DFT results

DD-RSH-CAM run on 4H-SnS2, at 8 GPa finished: calculated direct band gap = 2.216 eV, median energy of optical transitions = 6.346 eV [observed: SnS2 (CdI2 type, P-3m1) at ambient pressure: smallest direct gap = 2.88 eV (single crystal, forbidden direct transitions, optical absorption)]
mBEEF run on Li2MnSiSe4 [I-4] finished: maximum local spin moment = 4.425 Bohr magnetons
PBEsol run on Ag2CuAl [No. 123] finished: B0 = 128 GPa
MACE-MPA-0 (machine-learned potential) run on Ba3Bi2O7 [No. 139], +3% biaxial strain in the (001) plane, other dimensions held finished: strain energy = 20.53 meV per atom, mean in-plane stress σ∥ (positive = tensile) = 5.552 GPa
PBEsol run on Cr3C2 [Cmcm], -1.2% uniaxial strain along [010] finished: mean atomic volume = 8.6 Å^3/atom [observed: unstrained Cr3C2 (Pnma): volume = 8.98 Å³/atom (diffraction)]
CHGNet 0.3.0 (machine-learned potential) run on Hf2Ti2PdCu [Cmmm], -3.6% biaxial strain in the (001) plane, other dimensions held (remark: doubtful: it relaxed to a cell whose proportions differ from the given one's by over 8%) finished: strain energy = 36.79 meV per atom, mean in-plane stress σ∥ (positive = tensile) = -10.31 GPa
r2SCAN run on Ir2RhCo4Ni [P4/mmm] (remark: doubtful; without LO-TO splitting) finished: highest optical phonon frequency at Γ = 255 cm^-1
LDA run on ReTe2Cl12 [No. 2] finished: magnetization M = 0.20 Bohr magnetons per atom
SevenNet-0 (machine-learned potential) run on Zr8C4O [No. 115] finished: Voigt–Reuss–Hill shear modulus = 59.73 GPa, aggregate Young's modulus Y (VRH) = 158.0 GPa, elastic tensor component C11 = 330.4 GPa, elastic tensor component C12 = 98.03 GPa, elastic tensor component C13 = 91.48 GPa, elastic tensor component C33 = 176.0 GPa
rigid-ion Morse (force field) run on TiGeO4 [No. 119] finished: B0 = 213 GPa
PBEsol run on YMnIn [No. 12] finished: mean atomic volume = 20.6 Å^3/atom
r2SCAN-L run on La5CoSn [No. 123], -3.6% biaxial strain in the (001) plane (remark: doubtful) finished: near-Fermi-level density of states (DOS, window half-width ≈ 0.2 eV) = 1.174 states/eV per atom
PET-OMat-S (machine-learned potential) run on Gd4Fe3CoSi4 [No. 121] finished: B0 = 57 GPa
PBEsol run on YScAu2Cd2 [No. 123], +3% biaxial strain in the (110) plane, other dimensions held finished: near-Fermi-level density of states (DOS, window half-width ≈ 0.2 eV) = 0.505 states/eV per atom, strain energy = 23.04 meV per atom, mean in-plane stress σ∥ (positive = tensile) = 5.669 GPa
HSE12s run on GdScCu4 [No. 11] finished: magnetization M = 1.26 Bohr magnetons per atom
PET-OMat-S (machine-learned potential) run on YbIn2O4 [No. 12], +4.5% shear strain between [0001] and [1-100] finished: strain energy = 3.686 meV per atom, shear component of the stress tensor = 1.705 GPa
PET-OMat-S (machine-learned potential) run on Fe4IrGa5 [No. 123] finished: mean atomic volume = 12.6 Å^3/atom
optPBE-vdW run on GeCu3O4 [No. 7] finished: near-Fermi-level density of states (DOS, window half-width ≈ 0.4 eV) = 0.511 states/eV per atom, spin polarization P close to the Fermi level = -28.92 %, maximum local spin moment = 0.314 Bohr magnetons
r2SCAN run on Li2O [No. 62], -3% biaxial strain in the (100) plane (remark: doubtful) finished: directional harmonic mean hole mass ⟨1/mh*⟩⁻¹ = 1.498 mₑ
r2SCAN run on La2IrIn8 [No. 123], +1% uniaxial strain along [110] finished: strain averaged over the two transverse directions = -0.273 %
PBEsol run on Ru2Ir3Co [No. 38], +2% uniaxial strain along [100], other dimensions held finished: mean nearest-neighbour distance = 2.624 angstrom, minimum first-shell coordination distance d_min of Ir = 2.590 angstrom, longest Ir bond length in the first coordination shell = 2.751 angstrom
HSE06 run on AgSc2AsSe2 [No. 119] finished: mean atomic volume = 28.0 Å^3/atom
HSE06 run on ErAlB2O6 [No. 148] (remark: doubtful) finished: directional harmonic mean hole mass ⟨1/mh*⟩⁻¹ = 2.139 mₑ
PBEsol run on TaCu2 [Immm] finished: average Fermi velocity = 5.165 10⁵ m/s
PBEsol run on Sc4NiPt3Cu4Sn4 [No. 215], +3% biaxial strain in the (001) plane (remark: doubtful) finished: strain energy = 3.081 meV per atom
PET-OMAD-S+D3(BJ) (machine-learned potential) run on CSe2 [Pbcn] finished: mean atomic volume = 24.7 Å^3/atom
LC-ωPBE run on Cu3N [Pm-3m], -0.8% biaxial strain in the (110) plane finished: calculated direct band gap = 5.651 eV [observed: Cu3N (Pm-3m): smallest direct gap = 2.21 eV (film, deposited in pure N2 at 3.5 Pa, Tauc plot)]
HSE06 run on Rb3NaAg2Bi2 [No. 6] finished: calculated energy gap = 1.14 eV
r2SCAN run on W6CoPtNi4 [No. 38], -3% biaxial strain in the (100) plane finished: near-Fermi-level density of states (DOS, window half-width ≈ 0.4 eV) = 0.753 states/eV per atom, strain energy = 49.82 meV per atom, mean in-plane stress σ∥ (positive = tensile) = -20.58 GPa
BEEF-vdW run on Y4TiN5 [No. 87] finished: ΔEf = -1.62 eV atom⁻¹
PBEsol run on Fe2Si [No. 189], at 6 GPa finished: near-Fermi-level density of states (DOS, window half-width ≈ 0.2 eV) = 0.872 states/eV per atom, spin polarization P close to the Fermi level = -21.51 %, maximum local spin moment = 1.832 Bohr magnetons
optB88-vdW run on C8H6O2 [No. 14] finished: effective mass of electrons = 3.27 mₑ